Simulation summary

Within PBE+D3, the indium gallium aluminum arsenide InGaAlAs<sub>3</sub> (#8) is found to have a wavenumber of the lowest-lying optical phonon at the Brillouin zone centre (negative if imaginary) of 59.14 cm⁻¹.
Within PBE, a two-dimensional crystal of molybdenum vanadium sulfide MoVS<sub>4</sub> (lattice fixed to that of HfVS<sub>4</sub>) is found to have a work function of 5.59 eV.
MoNbN2 (R-3m) (on the lattice of ZrNbN2) was studied in PW91, where its DOS near E<sub>F</sub> (about ±0.2 eV) equals 0.775 states/eV per atom and its avg. Fermi velocity v<sub>F</sub> equals 4.788 10⁵ m/s.
the magnesium tin oxide MgSnO<sub>2</sub> (#99) (2 GPa) was studied in r2SCAN+D3(BJ), where its calculated minimum vertical band gap equals 1.940 eV.
the tungsten molybdenum sulfide WMo<sub>3</sub>S<sub>8</sub> (#25) ((010)-plane biaxial strain: +3%) was studied in GFN1-xTB (tight binding) (remark: doubtful: it relaxed to a cell whose proportions differ from the given one's by over 8%), where its calculated band gap equals 0.57 eV.
CoAuIn3 (P3m1) was studied in MACE-MPA-0 (machine-learned potential), where its G<sub>H</sub> equals 34.06 GPa, its polycrystalline Young's modulus (Hill) equals 90.25 GPa, its elastic stiffness coefficient c<sub>11</sub> equals 124.7 GPa, its elastic stiffness coefficient c<sub>12</sub> equals 67.18 GPa, its elastic stiffness coefficient c<sub>13</sub> equals 57.37 GPa and its elastic stiffness coefficient c<sub>33</sub> equals 162.4 GPa.
Within PBE, Y2MnCoPb2 (P-4m2) (remark: doubtful: it includes the strain energy of another functional's geometry) is found to have an E<sub>form</sub> of -0.13 eV/atom.
the hafnium zirconium titanium oxide HfZrTi<sub>2</sub>O<sub>8</sub> (#47) ((001)-plane biaxial strain: +2%) was studied in PET-OMat-S (machine-learned potential), where its energy relative to the unstrained structure equals 15.07 meV atom⁻¹ and its average of the two in-plane principal stresses (tension taken as positive) equals 9.764 GPa.
Within PBE, GaAlP2 (R3m) (-3% biaxial strain in the (0001) plane) is found to have an energy relative to the unstrained structure of 21.35 meV atom⁻¹ and an average of the two in-plane principal stresses (tension taken as positive) of -5.650 GPa.
zinc-blende gallium(III) nitride (#216) ((001)-plane biaxial strain: -0.75%) was studied in PBE, where its wavenumber of the lowest-lying optical phonon at the Brillouin zone centre (negative if imaginary) equals 520.7 cm⁻¹, its ε<sub>∞</sub> (isotropic average) equals 6.101 and its direction-averaged n(0) equals 2.470. In the lab, unstrained GaN (zinc blende, F-43m) shows an electronic permittivity of 5.35 (single crystal, 300 K). In the lab, unstrained GaN (zincblende, F-43m) shows a refractive index of 2.5 (at 413 nm).
Within LDA, zinc-blende aluminum antimonide is found to have a volume of 28.8 Å³ per atom. Experiment gives AlSb (F-43m) a volume of 28.86 Å³/atom (diffraction).
Within SevenNet-l3i5+D3(BJ) (machine-learned potential), tetradymite-type Sb<sub>2</sub>SeTe<sub>2</sub> (#166) ((0001)-plane biaxial strain: -1%) (remark: without LO-TO splitting) is found to have a highest Γ-point phonon frequency of 190 cm⁻¹. In the lab, unstrained Sb2SeTe2 (rhombohedral tetradymite-type, R-3m) shows a highest zone-centre phonon of 168 cm⁻¹ (300 K, polarised micro-Raman).